La4FeSb2Se10 (space group Pbcm) / DFT (LDA) / μ<sub>spin</sub>(Fe): 2.81 Bohr magnetons
kamiokite (Fe<sub>2</sub>Mo<sub>3</sub>O<sub>8</sub>) / r2SCAN+U / μ<sub>spin</sub>(Fe): 3.45 Bohr magnetons / μ<sub>spin</sub>(Mo): 0.01 Bohr magnetons; vs experiment: ordered moment 4.6 μB (for Fe, 4.2 K, neutron powder diffraction)
andradite garnet Ca<sub>3</sub>Fe<sub>2</sub>Si<sub>3</sub>O<sub>12</sub> / RPBE / μ<sub>spin</sub>(Fe): 3.88 Bohr magnetons
inverse spinel Fe<sub>2</sub>TiO<sub>4</sub> (space group No. 74) / hybrid DFT (HSE06) / μ<sub>spin</sub>(Fe): 3.44 Bohr magnetons; vs experiment: Fe2TiO4 (phase not stated): ordered moment 4.2 μB (for Fe, 4.2 K)
B27 FeB / MS2 / μ<sub>spin</sub>(Fe): 1.30 Bohr magnetons; vs experiment: ordered moment 1.1 μB (for Fe, 4 K, magnetisation)
SrFe<sub>12</sub>O<sub>19</sub> (space group No. 194) / RPBE / μ<sub>spin</sub>(Fe): 3.64 Bohr magnetons / μ<sub>spin</sub>(O): 0.41 Bohr magnetons
FeBr<sub>2</sub> (space group No. 164) / optB88-vdW / μ<sub>spin</sub>(Fe): 3.46 Bohr magnetons; vs experiment: ordered moment 3.9 μB (for Fe)
RbFeMo<sub>2</sub>O<sub>8</sub> (space group No. 164) / vdW-DF3-opt2 / μ<sub>spin</sub>(Fe): 3.75 Bohr magnetons; vs experiment: RbFeMo2O8 (P-3): ordered moment 3.9 μB (for Fe, 2 K, neutron diffraction)
cementite (Fe<sub>3</sub>C) (space group No. 62) / MS2 / μ<sub>spin</sub>(Fe): 2.25 Bohr magnetons
BaFe<sub>2</sub>Se<sub>3</sub> (space group No. 62) / revPBE+D3 / μ<sub>spin</sub>(Fe): 2.79 Bohr magnetons; vs experiment: ordered moment 2.8 μB (orthorhombic Pnma, powder, for Fe, neutron scattering)
KFeO<sub>2</sub> (space group No. 61) / PBE0 / μ<sub>spin</sub>(Fe): 3.72 Bohr magnetons; vs experiment: ordered moment 3.91 μB (for Fe)
orthorhombic perovskite SmFeO<sub>3</sub> / r2SCANh (remark: 4f moments left out) / μ<sub>spin</sub>(Fe): 3.92 Bohr magnetons; vs experiment: ordered moment 3.692 μB (single crystal, for Fe, single-crystal neutron diffraction at 300 K)
theta-Fe<sub>4</sub>Al<sub>13</sub> / AM05 / μ<sub>spin</sub>(Fe): 0.00 Bohr magnetons
orthorhombic HoFeO<sub>3</sub> / RPBE (remark: 4f moments left out) / μ<sub>spin</sub>(Fe): 3.60 Bohr magnetons; vs experiment: ordered moment 4.6 μB (for Fe, 43 K)
o-Fe<sub>7</sub>C<sub>3</sub> (space group No. 62) / PBE0 (remark: it relaxed far from the starting structure) / μ<sub>spin</sub>(Fe): 2.91 Bohr magnetons
CuAl2-type FeGe<sub>2</sub> / r2SCANh / μ<sub>spin</sub>(Fe): 2.50 Bohr magnetons; vs experiment: ordered moment 1 μB (for Fe, 4.2 K, approximate)
barringerite (Fe<sub>2</sub>P) / BLYP / μ<sub>spin</sub>(Fe): 2.22 Bohr magnetons; vs experiment: ordered moment 2.2 μB (for Fe, the largest, at the site with five P neighbours, by neutron diffraction)
brownmillerite-type Ca<sub>2</sub>Fe<sub>2</sub>O<sub>5</sub> / optB88-vdW / μ<sub>spin</sub>(Fe): 3.45 Bohr magnetons; vs experiment: ordered moment 4.5 μB (for Fe, 4.2 K)
Fe<sub>2</sub>As (space group No. 129) / vdW-DF3-opt2 / μ<sub>spin</sub>(Fe): 2.11 Bohr magnetons; vs experiment: ordered moment 1.28 μB (Cu2Sb type, for Fe, site M(I))
ErFeO3 (space group Pnma) / RPBE (remark: 4f moments left out) / μ<sub>spin</sub>(Fe): 3.60 Bohr magnetons; vs experiment: ordered moment 4.6 μB (for Fe, 43 K)
ilmenite FeTiO3 (space group R-3) / revTPSS / μ<sub>spin</sub>(Fe): 3.40 Bohr magnetons; vs experiment: ordered moment 4 μB (ilmenite, for Fe)
FePS<sub>3</sub> (space group No. 12) / r2SCAN0 / μ<sub>spin</sub>(Fe): 3.63 Bohr magnetons; vs experiment: ordered moment 4.52 μB (monoclinic layered, single crystal, for Fe, 2 K, single-crystal neutron diffraction)
siderite (FeCO3) (space group R-3c) / MS2 / μ<sub>spin</sub>(Fe): 0.00 Bohr magnetons; vs experiment: ordered moment 5 μB (calcite type, for Fe, neutron diffraction)
Bi3FeMo2O12 (space group C2/c) / HSE06+D3 (remark: D3 may have made this false) / μ<sub>spin</sub>(Fe): 3.87 Bohr magnetons
marcasite-type FeSe2 (space group Pnnm) / PBE+D3 / μ<sub>spin</sub>(Fe): 0.00 Bohr magnetons
yttrium iron garnet (Y<sub>3</sub>Fe<sub>5</sub>O<sub>12</sub>) / r2SCAN0 / μ<sub>spin</sub>(Fe): 4.10 Bohr magnetons; vs experiment: ordered moment 3.75 μB (garnet, for Fe, octahedral (a) site, polarized neutron diffraction)
bcc Fe (space group No. 229) / DFT (PBEsol) / μ<sub>spin</sub>(Fe): 2.12 Bohr magnetons; vs experiment: ordered moment 2.22 μB (bcc, for Fe, polarised neutron diffraction)
TbFeO3 (space group Pnma) / DFT (LDA) (remark: 4f moments left out) / μ<sub>spin</sub>(Fe): 0.80 Bohr magnetons; vs experiment: ordered moment 4.8 μB (for Fe, 97 K)
Fe<sub>2</sub>MnGa (space group No. 225) / MS2 / μ<sub>spin</sub>(Fe): 1.22 Bohr magnetons / μ<sub>spin</sub>(Mn): 2.11 Bohr magnetons
jamesonite Pb<sub>4</sub>FeSb<sub>6</sub>S<sub>14</sub> / rVV10 / μ<sub>spin</sub>(Fe): 0.00 Bohr magnetons
cubic FeV<sub>2</sub>O<sub>4</sub> / r2SCAN0 / μ<sub>spin</sub>(Fe): 3.41 Bohr magnetons / μ<sub>spin</sub>(V): 1.57 Bohr magnetons; vs experiment: ordered moment 0.85 μB (spinel, for V)
Fe2B2O5 (space group P-1) / DFT (PBE) / μ<sub>spin</sub>(Fe): 3.36 Bohr magnetons